Sr6Sb3O (Cmc21) by r²SCAN+rVV10 => calculated E_gap 0.00 eV
Y2Te5 (Cmcm) by Boltzmann equation in the hybrid HSE06+D3 (remark: relaxed again to a volume 8% smaller than its try's) => relative weight of the Wigner coherence term in κ_lat at 300 K (BTE with the HSE06 hybrid functional) 6.27 %, mean frequency-normalised phonon linewidth at 300 K from HSE06 Boltzmann transport 1.33 %
fcc titanium by DFT-r2SCAN => ΔE_f 0.09 eV per atom
ordered Mg0.75Hg0.25O (Pmn21) by r²SCAN+rVV10 => net magnetic moment μ 0.00 μB/atom
La3In5O12 (Ia-3d) by DFT-HSE06 => calculated E_g^dir 3.67 eV
PbS2 (lead(IV) sulfide) (Fd-3m) by DFT-r2SCAN => net magnetic moment μ 0.00 μB/atom
ZnLaCa2 (Cmcm), gap: HSE06 by Meep, on r²SCAN+rVV10 => mask-induced best-focus difference between two pitches 11.7 nm, photomask dense-line image contrast 95.2 %
V3B2 (P4/mbm) by DFT (LDA) => R(58.4 nm) from TDDFT 33.3 %, R(30.4 nm) from TDDFT 0.47 %, TDDFT absorption depth at 58.4 nm 7.2 nm, TDDFT absorption depth at 30.4 nm 17.7 nm
Ti4Li2O9 (P-3c1) by r²SCAN+rVV10 => κ_L along a at 300 K (BTE, r2SCAN) 4.35 W/(m·K), κ_ph(300 K) parallel to b from the Peierls–Boltzmann equation at the r²SCAN level 4.35 W/(m·K), lattice contribution to the c-axis thermal conductivity at 300 K from Boltzmann transport theory at the r2SCAN level 4.80 W/(m·K), phonon mean free path at which the normalized cumulative κ_L reaches 0.5 (BTE with r2SCAN, T = 300 K) 25.7 nm, Tr(κ_L)/3 of the isotopically pure material at 300 K (BTE, r2SCAN functional) 4.54 W/(m·K), τ_4ph⁻¹/τ_tot⁻¹ for heat-carrying modes (r2SCAN-BTE, T = 300 K) 7.2 %
Na2O (sodium oxide) (Fm-3m) by r²SCAN0 => low-frequency dielectric constant 6.0 [measured: static permittivity = 15 (at 450 MHz)]
W2BaO6 (C2/m) by Boltzmann equation in r²SCAN+U (remark: without scattering by spins) => ratio of the largest to the smallest principal lattice thermal conductivity at 300 K in r2SCAN with a Hubbard U correction 2.01, lattice thermal conductivity κ_l along the lowest-conductivity direction, calculated with r²SCAN+U at 300 K 2.17 W/(m·K), Tr(κ_ph)/3 at 300 K from the phonon Boltzmann equation at the r2SCAN+U level 3.54 W/(m·K)
monocalcium aluminate-II by DFT-r2SCAN => phonon mean free path at which the normalized cumulative κ_L reaches 0.5 (BTE with r2SCAN, T = 300 K) 12.6 nm, τ_4ph⁻¹/τ_tot⁻¹ for heat-carrying modes (r2SCAN-BTE, T = 300 K) 13.7 %
ilmenite CdTiO3 (R-3) by DFT-HSE06 => calculated E_g^dir 4.76 eV [measured: CdTiO3 (R-3): band gap = 4.03 eV (film, 174.85 nm, UV-Vis transmission)]
TcMo (Pm-3m) by DFT-r2SCAN => r.m.s. velocity on the Fermi surface 6.47 10⁵ m/s, Drude plasma frequency for E ∥ a 8.79 eV, b-axis plasma frequency 8.79 eV, c-axis plasma frequency 8.79 eV
Ga3CuAs2Te2 (P-4m2) by r²SCAN+rVV10 => κ_L along a at 300 K (BTE, r2SCAN) 15.68 W/(m·K), κ_ph(300 K) parallel to b from the Peierls–Boltzmann equation at the r²SCAN level 15.68 W/(m·K), lattice contribution to the c-axis thermal conductivity at 300 K from Boltzmann transport theory at the r2SCAN level 9.80 W/(m·K), phonon mean free path at which the normalized cumulative κ_L reaches 0.5 (BTE with r2SCAN, T = 300 K) 97.4 nm, Tr(κ_L)/3 of the isotopically pure material at 300 K (BTE, r2SCAN functional) 14.08 W/(m·K), τ_4ph⁻¹/τ_tot⁻¹ for heat-carrying modes (r2SCAN-BTE, T = 300 K) 12.4 %
BiS2 (C2/m) by phonons at Γ and the response to a field (r²SCAN+rVV10) => total (electronic + ionic) dielectric constant passed to AMSET 53.7, effective polar-mode energy E_po 25 meV
AlFe4Y (F-43m) by r²SCAN, Reuss's bound at 300 K => Reuss bulk modulus K_R at 300 K (r2SCAN) 94.9 GPa
AlMg30CuO32 (P4/mmm) by DFT-r2SCAN => κ_L along a at 300 K (BTE, r2SCAN) 21.62 W/(m·K), κ_ph(300 K) parallel to b from the Peierls–Boltzmann equation at the r²SCAN level 21.62 W/(m·K), lattice contribution to the c-axis thermal conductivity at 300 K from Boltzmann transport theory at the r2SCAN level 20.13 W/(m·K), phonon mean free path at which the normalized cumulative κ_L reaches 0.5 (BTE with r2SCAN, T = 300 K) 133.5 nm, Tr(κ_L)/3 of the isotopically pure material at 300 K (BTE, r2SCAN functional) 21.84 W/(m·K), τ_4ph⁻¹/τ_tot⁻¹ for heat-carrying modes (r2SCAN-BTE, T = 300 K) 6.0 %
Sr3Zr2O7 (Cmcm) by MPB, on r²SCAN with the gap of HSE06 => shortest anomalous-dispersion wavelength λ_min of a waveguide 612 nm
perovskite bismuth indate (Pna21) by DFT-r2SCAN => net magnetic moment μ 0.00 μB/atom
Mg2GeSiP4 (I-4) by Boltzmann equation in r²SCAN => ratio of coherence conductivity κ_c to total lattice thermal conductivity κ_L at 300 K (BTE with the r2SCAN functional) 1.00 %, κ_L,max/κ_L,min at 300 K (r2SCAN, BTE) 1.02, r2SCAN BTE phonon thermal conductivity κ_ph in the direction of poorest heat conduction at 300 K 21.47 W/(m·K), mean relative phonon linewidth at 300 K (BTE, r2SCAN) 0.60 %, κ_l,avg (300 K, phonon BTE, r2SCAN) 21.65 W/(m·K)
BaGe2O5 (barium digermanate) (Cmce) by r²SCAN+rVV10 => ΔE_f -2.32 eV per atom
Tc3Sm2Si4 (P21/c) by DFT-r2SCAN => ρ 7.85 g/cm³, energy above the convex hull of competing phases 27 meV per atom, density of states at the Fermi level 0.43 per eV per atom
ScCrO3 (Pnma), temperature: 300 by DFT-HSE06 (remark: without scattering by spins) => κ_L along the highest-κ_L direction (BTE, HSE06, 300 K) 6.61 W/(m·K), average isotopically pure lattice thermal conductivity at 300 K (BTE, HSE06) 5.68 W/(m·K), BTE-calculated a-axis lattice thermal conductivity κ_L at T = 300 K at the HSE06 level 6.61 W/(m·K), lattice thermal conductivity κ_b at 300 K from HSE06 BTE calculations 5.35 W/(m·K), phonon thermal conductivity along c at 300 K from Boltzmann transport calculations with the HSE06 hybrid functional 4.97 W/(m·K)